DFT results

r2SCAN+rVV10 gives ZrNO4 (P21/m, monoclinic) a V/N of 12 Å³ per atom.

hybrid DFT (HSE06) predicts that CsMn4AsS3 (Cmcm) has a V/N of 30 Å³ per atom.

r2SCAN+rVV10 gives Ga2SnTe (I-42d, tetragonal) a V/N of 29 Å³ per atom.

revTPSS predicts that TiFeRhGa (F-43m) has a V/N of 13 Å³ per atom.

DFT (r2SCAN) predicts that InIrO (P-1) has a V/N of 15 Å³ per atom.

DFT (r2SCAN) gives ScSi3 (Cmcm) a V/N of 19 Å³ per atom.

DFT (r2SCAN) predicts that YGa3N4 (I-42m, tetragonal) has a V/N of 13 Å³ per atom.

r2SCAN+rVV10 predicts that La2MgSnTe6 (P63/mmc, hexagonal) has a V/N of 36 Å³ per atom.

r2SCAN+rVV10 gives Cu4Bi2O (P-1, triclinic) a V/N of 17 Å³ per atom.

DFT (r2SCAN) predicts that Mn4AlSnGe (P4mm) has a V/N of 16 Å³ per atom.

r2SCAN+rVV10 gives AgRuO(PO4) (C2/c, monoclinic) a V/N of 11 Å³ per atom.

DFT (r2SCAN) predicts that Ge2MoO7 (P1, triclinic) has a V/N of 12 Å³ per atom.

DFT (r2SCAN) gives BaB6 (Pm-3m, cubic) a V/N of 11 Å³ per atom. When it is measured, the volume is 11.11 Å³/atom (diffraction).

r2SCAN+rVV10 predicts that SnSe3 (Pnma, orthorhombic) has a V/N of 28 Å³ per atom.

DFT-PBEsol predicts that Cu6PdAl7Se14 (P-4m2, tetragonal) has a V/N of 21 Å³ per atom.

r2SCAN+U gives MnGeO4 (I41md, tetragonal) a V/N of 9 Å³ per atom.